When Al6C3N2 (R-3m) is calculated with DFT-r2SCAN, the average volume per atom is 11.2 Å^3/atom. When it is measured, the volume is 11.08 Å³/atom (diffraction).
When the (-111) surface of FeGe16Si6O44(PO4) (P1) is calculated with DFT-r2SCAN (remark: may be polar), the E_surf is 1.20 J m⁻².
When GeSbTe2I (R-3m) is calculated with DFT-r2SCAN, the average volume per atom is 33.8 Å^3/atom.
When the YbSbSe3(001) surface (P2_1/c) is calculated with r²SCAN+D4 (remark: perhaps lowered by a distortion), the E_surf is 0.48 J m⁻².
When the (100) surface of Hf2C (hafnium carbide) (Fd-3m) is calculated with DFT-r2SCAN, the E_surf is 2.03 J m⁻².
When Ba4Hf3O8(O2)2 (C2/m) is calculated with r²SCAN+rVV10, the rigidity modulus is 65 GPa and the tensile modulus is 166 GPa.
When La2BN3 (P21/c) is calculated with DFT-r2SCAN, the volumetric mass density is 6.30 g/cm3 and the E_coh is 6.20 eV per atom.
When Ba3SnS5 (barium tin sulfide) (P4/ncc) is calculated with r²SCAN+rVV10, the volumetric mass density is 4.48 g/cm3, the energy above the lowest-energy combination of other phases is 19 meV per atom and the E_coh is 4.69 eV per atom.